Q: What does r²SCAN give for the BaBi2CdIn (10-14) surface in No. 166?
A: The surface energy is 0.3 J/m².

Q: What does HSE give for Cs2SrCdI6 in P-3m1?
A: The calculated least direct gap is 3.25 eV.

Task: estimate the PBEsol+DMFT at 600 K with J = 0.35 eV and a fixed double counting result for Co8Si4Ti3Zn in No. 221 (j: 0.35, double counting: fixed, bands: pbesol, kelvin: 600).
Answer: magnetic ions' share of the states at the poorer edge of the gap by DMFT, taken as 0 if there is no gap or a wide band sets it 0.00 %

Task: estimate the r2SCAN+rVV10 result for GaAl3Te6 in C2/m (no spin).
Answer: volume 31 Å³ per atom

Task: estimate the r2SCAN+U result for CoCuO2 in No. 12.
Answer: shear modulus 61 GPa and Young's modulus 163 GPa

Task: estimate the r²SCAN result for CsCl-type GaRu.
Answer: volume 13 Å³ per atom
Experimentally, it has a volume of 13.64 Å³/atom (diffraction).

Q: What does r²SCAN give for AsNi3Ti2Zr in No. 25?
A: The energy of formation is -0.7 eV per atom.

Task: estimate the the RPA on formation and cohesion (on r2SCAN's orbitals) result for B3O3N in Cm.
Answer: formation energy by the RPA -2.15 eV per atom and cohesive energy by the RPA 6.28 eV per atom

Task: estimate the r²SCAN result for the (10-10) surface of Be15Al4O21 in P31m.
Answer: surface energy 1.5 J/m²

Q: What does HSE give for Bi2NiO6 in No. 136?
A: The largest atomic moment is 1.72 μB, the magnetisation is 0.00 T and the lead of parallel spins over the best other order is -8 meV per magnetic atom.

Task: estimate the r2SCAN+DMFT at 600 K with a fixed double counting, paramagnetic result for CoFe3Ge4La2 in No. 21 (double counting: fixed, bands: r2scan, kelvin: 600).
Answer: paramagnet's gap by DMFT 0.0 eV, paramagnet's largest lasting local moment along one axis by DMFT 0.90 μB and largest instantaneous local moment along one axis by DMFT 2.03 μB

Q: What does HSE06+D3 give for MnO6SnV in No. 13?
A: The calculated band gap is 1.6 eV.

Task: estimate the r2SCAN+rVV10 result for Bi2SiTa3 in No. 1 (nonmagnetic calculation).
Answer: energy of formation -0.2 eV per atom

Task: estimate the r²SCAN result for Al4LaSi3 in No. 63.
Answer: net moment 0.0 μB per atom

Q: What does r²SCAN give for Ag4CdCs2F26Fe6 in No. 8?
A: The net moment is 0.0 μB per atom.

Q: What does r2SCAN+U give for CoFe10Mg4O20 in No. 15?
A: The net moment is 0.2 μB per atom.

Task: estimate the the learned potential PET-MAD, at its own relaxed structure and not DFT's result for La2O6PdSi in No. 2.
Answer: volume in a learned potential, at its own relaxed structure 15.82 Å³ per atom, formation energy in a learned potential, at its own relaxed structures -2.886 eV per atom and energy above rivals in a learned potential, at its own relaxed structures 121 meV per atom

Q: What does derived from DFT (r2SCAN) give for HgF2 in Cmce?
A: The band gap of the r2SCAN run from which G0W0 starts is 1.44 eV.

Q: What does r2SCAN+U give for the CuLa2NiO5 (001) surface in No. 13?
A: The surface energy is 0.9 J/m².

Q: What does r²SCAN give for La3Na4O24SrTa2V6 in No. 155 (remark: the magnetic order is undecided)?
A: The net moment is 0.2 μB per atom.

Q: What does r²SCAN give for Mg2Si5N8 in Cc?
A: The volume is 11 Å³ per atom.

Q: What does r²SCAN give for Al3BSr in No. 99?
A: The density is 3.06 g/cm³, the energy above competing phases is 29 meV/atom, the cohesive energy is 4.05 eV/atom and the states at Fermi level is 0.20 per eV per atom.

Q: What does r2SCAN+rVV10 give for NbSbSe4 in No. 143 (remark: the magnetic order is undecided)?
A: The net moment is 0.1 μB per atom.

Q: What does r²SCAN give for InNSc in No. 59?
A: The net moment is 0.0 μB per atom.